[r2SCAN+rVV10] (10-10) Cu5 In4 Ni3 surface (space group P-3m1, #164), thickness t = 11.1 Å: specific surface energy = 1.59 J/m^2
[HSE06] CrMoF6 (space group R-3), neutral Mo vacancy, 32-atom cell (remark: doubtful): calculated largest eigenvalue gap in the neighborhood of the Fermi level = 1.075 eV
[optB88-vdW] Hf2 S4 Se2 Sn1 (space group P-3m1, #164), phosphorus substituting for selenium, 1/8 substitution (remark: doubtful: the moment doesn't fit the electron count, so bands are partly filled on this k-mesh): M_tot per cell = 0.779 μ_B, largest on-site spin moment = 0.110 μ_B
[r2SCAN] (10-11) Ge1 Sb2 Se2 Te2 surface (space group R-3m, #166), thickness t = 10.6 Å: specific surface energy = 0.11 J/m^2
[DD-r2SCANH] M'-YTaO4: calculated largest eigenvalue gap in the neighborhood of the Fermi level = 6.717 eV, calculated occupied-unoccupied gap = 6.717 eV; vs expt.: optical gap = 5.1 eV (at an unstated temperature, from absorption and luminescence, on a powder)
[r2SCAN] In1 Mg5 Zn2 (space group Fmmm, #69), tin substituting for indium, 1/4 substitution (remark: doubtful: the k-mesh, or the interpolation on it, may be too coarse): lattice parameter a = 9.880 Å, unit-cell parameter b = 10.20 Å
[HSE06] (001) Cd1 Ge2 O6 Sn1 surface (space group C2/c, #15), thickness t = 7.9 Å (remark: doubtful: it includes the strain energy of another functional's geometry): specific surface energy = 0.83 J/m^2
[BEEF-vdW] (11-20) Cl6 Cs1 In1 Zn1 surface (space group P312, #149), thickness t = 12.9 Å: E_vac − E_CBM = 4.11 eV
[N12-SX] (11-20) ordered In0.6Ga0.4P0.8Sb0.2 surface (space group R3m, #160), thickness t = 8.2 Å: calculated minimum direct band gap = 1.915 eV
[r2SCAN] (100) Au2 Pd6 Zr1 surface (space group C2/m, #12), thickness t = 4.2 Å: workfunction = 5.09 eV
[PBEsol] O6 Rh2 Sr1 (space group P-31m, #162), nickel substituting for rhodium, 1/6 substitution: density of states N(E) averaged over approximately E_F ± 0.4 eV = 0.689 states/eV per atom, electron spin polarization in an energy window around E_F = -3.91 %, M_tot per cell = 3.196 μ_B, largest on-site spin moment = 0.449 μ_B
[BEEF-vdW] ordered La3SnTe1.5S0.5 (space group P-1, #2), neutral hydrogen in an interstitial position, 36-atom supercell: density of states N(E) averaged over approximately E_F ± 0.4 eV = 0.501 states/eV per atom